When WSeTe (P1, triclinic) is calculated with rev-vdW-DF2, the mean atomic volume is 24.0 Å³/atom.

We ran DFT-r2SCAN on Ni₃V (P6₃/mmc, hexagonal) and found that its ρ_calc is 8.652 g/cm3, its nearest-neighbor distance averaged over all atoms is 2.465 Å, its cell parameter a is 4.941 Å, its c lattice constant is 4.122 Å and its average distance from the V site to its 12 nearest neighbors is 2.490 Å.

When In₂AgMnTe₄ (I4̄2m, tetragonal) (under biaxial strain of -1.5% in the (001) plane) is calculated with DFT-PBEsol, the electronic DOS in a window of about ±0.2 eV centered on the Fermi energy is 0.357 states/eV per atom, the spin polarisation in the vicinity of the Fermi level is -78.36 %, the largest on-site spin moment is 3.899 μB, the E_strain is 1.382 meV atom⁻¹ and the mean biaxial stress (tension positive) is -0.466 GPa.

We ran RPA@r²SCAN on WMg₃N₄ (I4̄2m, tetragonal) (remark: doubtful: it includes the strain energy of another functional's geometry) and found that its E_f is -0.92 eV/atom.

When PuRu3B2 (P6/mmm) is calculated with MACE-MPA-0 (machine-learned potential), the elastic tensor component C44 is 80.69 GPa, the Poisson's ratio (Voigt–Reuss–Hill average) is 0.322, the polycrystalline longitudinal elastic wave velocity vl is 5.004 km s⁻¹, the aggregate shear-wave velocity VS is 2.565 km s⁻¹ and the Debye temperature from elastic constants is 360.2 K.

We ran DFT-HSE06 on In4AlP3As2 (Imm2) and found that its calculated lowest direct bandgap is 1.200 eV and its median of the optical transition energies is 4.682 eV.

We ran r²SCAN+D3(BJ) on PbH₃Br (Cmc2₁, orthorhombic) (7.5 GPa) and found that its mean atomic volume is 14.5 Å³/atom.

When Al₅PAs₃Sb (C2, monoclinic) (C2 site ordering, fraction of unlike pairs = 50%) is calculated with AK13, the mean electronic dielectric constant ε∞ is 7.584 and the static refractive index n(0) averaged over directions is 2.754.

We ran DFT (LDA) on Sc2STe2 (R-3m) and found that its calculated E_gap is 0.00 eV.

We ran rMS-RPBEl on Sn₃Te (P4/mmm, tetragonal) and found that its mean atomic volume is 29.9 Å³/atom.

When InGa₆As₅Bi₂ (Imm2, orthorhombic) (under biaxial strain of +2.25% in the (001) plane) is calculated with DFT-r2SCAN, the longest As bond length in the first coordination shell is 2.643 Å and the strain along the (001) plane normal is -2.133 %.

When Sc2MnAlO6 (R3) is calculated with DFT-HSE06, the calculated E_gap is 0.00 eV.

When GaIn₂Se₂S (P3m1, trigonal) is calculated with r²SCAN+D4, the electron effective mass is 0.14 mₑ.

We ran PET-OMat-S (machine-learned potential) on NiSr₂I (P2₁/m, monoclinic) and found that its mean atomic volume is 33.8 Å³/atom.

We ran r²SCANh on CaSrO₂ (R3̄m, rhombohedral) and found that its calculated lowest direct bandgap is 4.960 eV.

When NbK₃O₄ (I4̄2m, tetragonal) is calculated with DFT-PBEsol, the E_f is -2.24 eV/atom.

We ran EAM (force field) on Al (Fm-3m) (+3.38% shear strain between [001] and [110]) and found that its E_strain is 1.878 meV atom⁻¹ and its shear stress component is 1.072 GPa.

We ran DFT-HSE06 on Pd₂Rh₂SbAs (P4mm, tetragonal) and found that its electronic DOS in a window of about ±0.2 eV centered on the Fermi energy is 0.123 states/eV per atom.

We ran DFT-r2SCAN on TiHfCa₃O₇ (I4mm, tetragonal) (8 GPa) and found that its volume change is -4.509 %.

When In₆N₄PAs (P3m1, trigonal) (6 GPa) is calculated with MACE-MPA-0 (machine-learned potential), the mean atomic volume is 18.3 Å³/atom.

We ran DFT-HSE06 on HfZnO₃ (Amm2, orthorhombic) and found that its calculated E_gap is 4.07 eV.

We ran DFT-PBEsol on InPd₂Zn (P4/mmm, tetragonal) and found that its mean atomic volume is 15.4 Å³/atom.

When Ti2MoPd (P4/mmm) is calculated with EAM (force field), the G_VRH is 56.42 GPa, the E_VRH is 151.2 GPa, the elastic tensor component C11 is 209.0 GPa, the elastic tensor component C12 is 130.8 GPa, the elastic tensor component C13 is 141.5 GPa and the elastic tensor component C33 is 177.2 GPa.

We ran DFT-PBEsol on MoPtGe (Pnma) and found that its bulk modulus B0 is 233 GPa.

When TaW3Se5Te3 (P3m1) is calculated with PBEsol+SOC, the electronic DOS in a window of about ±0.4 eV centered on the Fermi energy is 0.506 states/eV per atom.

We ran DFT-PBEsol on CrLiK₂H₆ (P3̄m1, trigonal) (remark: without LO-TO splitting) and found that its ω_max(Γ) is 1514 cm-1.

We ran r²SCANh on IrY₆O₁₂ (R3̄, rhombohedral) (+4.5% uniaxial deformation along [0001]) and found that its net spin moment is 0.16 μ_B/atom.

We ran MVS on Ba2AgAu4Sb3 (P-4m2) (+1.5% uniaxial strain along [110]) and found that its electronic DOS in a window of about ±0.2 eV centered on the Fermi energy is 0.257 states/eV per atom.

When Cu₂Mo (I4/mmm, tetragonal) is calculated with r²SCAN+D3(BJ), the E_f is 0.19 eV/atom.

When GeF₄ (tetrafluorogermane) (C2/c, monoclinic) (under biaxial strain of +1% in the (010) plane) is calculated with HSE06+D3, the mean atomic volume is 15.9 Å³/atom. When unstrained GeF4 (I-43m) is measured, the volume is 16.50 Å³/atom (diffraction).

We ran optPBE-vdW on Ba2TiSnO6 (P4/mmm) and found that its mean atomic volume is 13.9 Å³/atom.

We ran HISS on CaY2Au2AgIn3 (Ima2) and found that its calculated E_gap is 0.00 eV.